crystal	symmetry	system	method	result	experiment
LiI	Fm-3m	-	PBE	m<sub>e</sub>* 0.29 m0	-
ordered Ba<sub>0.5</sub>Sr<sub>0.5</sub>Au<sub>5</sub>	P6/mmm	-	WC	calculated band-gap energy 0.00 eV	-
rhombohedral gallium trifluoride	-	-	PET-OMat-S (machine-learned potential)	V/N 12.5 Å³ per atom	volume 11.77 Å³/atom (293 K, diffraction)
BaPd2P2	I4/mmm	started as I4/mmm	MACE-MPA-0 (machine-learned potential)	V/N 19.3 Å³ per atom	-